With GGA-PBEsol, we obtain for Mg3Cd2HgTe6 (space group P3m1) a calculated minimum direct energy gap of 0.638 eV.

Calculations on gamma-TaNO (-1.5% uniaxial strain parallel to [001]) with HSE06 hybrid DFT yield a calculated minimum direct energy gap of 3.624 eV. In the lab, unstrained TaNO (C2/m) shows a smallest direct gap of 2.59 eV (powder, optical).